First-principles data

InBN₂ (space group P3m1, trigonal)
functional: PBEsol
mass density: 6.133 g/cc
average nearest-neighbor distance: 1.704 Å
unit-cell edge length a: 3.041 Å
c-axis lattice parameter: 5.195 Å
N-site bond distance averaged over the first neighbor shell: 1.740 Å

ZrSSe, 2D slab, +0.8% biaxial strain in its plane
functional: WC
CBM effective mass: 0.43 m_e

WMoS4 (space group P-6m2), at 1.5 GPa
functional: GW (G0W0 from LDA)
computed E_gap: 1.11 eV
expt.: WMoS4 (alloy, P63/mmc) at ambient pressure: band gap = 1.4 eV (photoluminescence at ambient conditions)

BaFe₂S₃ (space group Cmcm, orthorhombic)
functional: revPBE
remark: doubtful
electronic DOS in a window of about ±0.4 eV centered on the Fermi energy: 0.668 states/eV per atom

omega-phase titanium
functional: PBE
remark: without LO-TO splitting
highest phonon wavenumber at q = 0 (without LO–TO splitting): 215 cm-1

MoSSe (space group P6̄m2, hexagonal), +1.2% biaxial strain in the (0001) plane
functional: PBE+D3(BJ)
volume per atom: 18.8 A^3/atom

TaNbN₂ (space group P3̄m1, trigonal)
functional: PW91
computed E_gap: 0.00 eV

Ni4GeSi3 (space group Pm), +0.8% biaxial strain in the (001) plane
functional: MACE-MPA-0 (machine-learned potential)
E_strain: 1.120 meV/atom
mean biaxial stress (tension positive): 1.778 GPa

Hf₂Sn₂S₇Se (space group Cm, monoclinic), +3% uniaxial strain along [001]
functional: r2SCAN
volume per atom: 24.2 A^3/atom

ErTlSe₂ (space group R3̄m, rhombohedral)
functional: PBEsol
net magnetization: 0.70 Bohr magnetons per atom

CsTlPb₂F₆ (space group R3, rhombohedral), +0.5% biaxial strain in the (0001) plane
functional: PBE
unit-cell edge length a: 6.932 Å
c-axis lattice parameter: 16.29 Å
mass density: 6.360 g/cc
average nearest-neighbor distance: 2.504 Å
shortest Cs nearest-neighbour distance: 3.057 Å
largest Cs–ligand distance in the first coordination shell: 3.184 Å

WCrO6 (space group P4/mmm), at 3 GPa
functional: PBEsol
remark: doubtful
unit-cell edge length a: 5.197 Å
c-axis lattice parameter: 3.713 Å
mass density: 5.495 g/cc
average nearest-neighbor distance: 1.811 Å
average nearest-neighbor distance at the 6-coordinate Cr site: 1.808 Å